Computed values

NaCuZnO₂ [I4mm], at 7.5 GPa by PBEsol => density of electronic states g(E) within roughly 0.2 eV on either side of the Fermi level 0.148 states/eV per atom
wurtzite AlN [P6₃mc] by PBE => atomic volume 11 A^3/atom; vs experiment: volume = 10.43 Å³/atom (diffraction)